Simulation summary

DFT-r2SCAN predicts that Cu16Se3S5 (No. 3) has a volume of 15.2 Å³/atom.
r2SCANh predicts that Na3Lu4YAg2O10 (No. 166) has a volume of 14.2 Å³/atom.
DFT-r2SCAN gives LiNi2O4 (No. 227) a volume of 9.2 Å³/atom.
DFT-r2SCAN gives Ta5Si11 (No. 21) a volume of 14.4 Å³/atom.
DFT-r2SCAN predicts that Ni2RhGe3 (Cmmm) has a volume of 14.7 Å³/atom.
Measurements on Sr3Ti2O7 (I4/mmm) find a volume of 12.92 Å³/atom (diffraction). DFT-r2SCAN gives Ruddlesden–Popper Sr3Ti2O7 a volume of 12.9 Å³/atom.
r2SCAN+rVV10 predicts that CsPrTeBr2 (Cmcm) has a volume of 38.5 Å³/atom.
DFT-HSE06 predicts that SrLa23V7O44(CO4) (No. 6) has a volume of 15.8 Å³/atom.
DFT-r2SCAN gives Sc4TaC4Br (No. 166) a volume of 13.9 Å³/atom.
DFT-r2SCAN gives Li2RuAl (No. 216) a volume of 13.2 Å³/atom.
As measured, Al2SiO5 (Pnnm) has a volume of 10.71 Å³/atom (295 K, diffraction). DFT-HSE06 gives andalusite (Al2SiO5) a volume of 10.7 Å³/atom.
optB86b-vdW predicts that HfTe3 (P21/m) has a volume of 28.8 Å³/atom.